Crystal, Symmetry, Case, experiment, Theory, Remark, Calculated VBM–CBM gap [eV]
2H-GaSb, -, (101̄0) in-plane biaxial strain of -3%, "GaSb (P63mc): band gap 0.84 eV (nanostructure, monochromated valence EELS onset)", DFT (r2SCAN), doubtful: so small a gap may close between the k-points, 0.1
Cd₂MgTe₃, P3m1, (0001) in-plane biaxial strain of -1%, -, DFT (PBE), -, 1.2
Cl₂FeN₂V, P6̄m2, under uniaxial strain of -1% in the [11̄00] direction, -, rev-vdW-DF2, -, 0.0
FeSb, P6₃/mmc, spin polarisation off, -, WC, -, 0.0
Al₆AsP₅, P3m1, -, -, vdW-DF-C09, -, 1.6
TaAsF, P3m1, -, -, PBE+rVV10L, -, 0.0
Cu₅MgO₆, P3m1, -, -, BLYP, -, 0.0
RuCoNiSi6, P3m1, -, -, DFT-LDA, -, 0.0